DFT results

Formula, Symmetry, Case, Theory, Result, measured
InAlSb2, P4/mmm, -, DFT-PBEsol, "resistivity times mean free path, ρλ (along c) 7.719 10⁻¹⁶ Ω m²", -
CaAl4O7, C2/c, -, DFT-r2SCAN, mean distance from Al to its 4 nearest neighbours 1.764 Å, -
Cd3Hg3Se2Te4, Cm, -, Stillinger-Weber (force field), lowest optical phonon at the zone centre (negative if imaginary) 40.52 cm⁻¹, -
V2B, I4/mcm, -, optB88-vdW, volume 10.5 Å³ per atom, -
AgTaCl6, R-3, -, HSE06+BSE, binding energy of the lowest direct exciton 0.847 eV; energy of the lowest bright exciton 2.711 eV, -
PbSnSe2, P4/mmm, -1.6% (001) biaxial strain, BEEF-vdW, lowest optical phonon at the zone centre (negative if imaginary) -62.58 cm⁻¹, -
MoNiCu2, P4mm, -, MACE-MPA-0 (machine-learned potential), bulk modulus 171 GPa, -
Ga4B2As3Sb3, P3m1, +1.5% (0001) biaxial strain, DFT (LDA), volume 22.4 Å³ per atom, -
Sr4TeS3, Pm-3m, -, DFT (LDA), calculated band gap 2.06 eV, -
Li5In4, P-3m1, -, DFT-r2SCAN, lattice constant a 4.754 Å; lattice constant c 8.866 Å; density 4.727 g/cm³; mean distance to the nearest neighbour 2.887 Å, -
gadolinium orthogallate, C2/m, -, SevenNet-0 (machine-learned potential), formation energy -2.57 eV per atom, -
LuCuS2, P-421m, -, DFT-HSE06, volume 19.7 Å³ per atom, LuCuS2 (Pnma): volume 20.06 Å³/atom (diffraction)